First-principles data

When orthorhombic Pd₄Au₃Pb in Fmmm is calculated with r²SCAN, the crystal density is 15.04 g cm⁻³, the decomposition energy (negative if stable) is 9 meV/atom, the E_coh is 3.88 eV/atom and the DOS(EF) is 0.31 per eV per atom.
We ran learned potential, on a structure that it relaxed and DFT didn't on the (11-22) surface of Zr2TiC3 in P-3m1 and found that its MLIP adsorption energy of CO at the MLIP-relaxed geometry, without DFT relaxation is -3.05 eV.
When SrMg4Pd in Pmma is calculated with revTPSS, the calculated band gap Eg is 0.00 eV.
We ran r²SCAN on the (101) surface of ScNb2Al4 in I4/mmm and found that its E_vac − EF is 4.52 eV.
We ran r²SCAN+rVV10 on the (101) surface of Al5Sb3Te3 in Cm and found that its surface energy σ is 0.65 J/m2.
We ran r²SCANh on rhombohedral NaNbN₂ in R3̄m and found that its calculated band gap Eg is 1.92 eV.
We ran PBEsol on MgNi3C in Pm-3m and found that its K0 is 194 GPa. In the lab, it shows a bulk modulus of 156.9 GPa (powder, synchrotron XRD in a diamond anvil cell to 32 GPa).
We ran the study of doping limits (r²SCAN, against HSE06's band edges) on LiAlTe2 in I-42d and found that its n-type doping limit (E_CBM − EF) is 0.87 eV, its Fermi-level limit for hole doping, measured upward from the top of the valence band is 0.29 eV and its min(n-type doping limit below CBM, p-type doping limit above VBM) is 0.29 eV.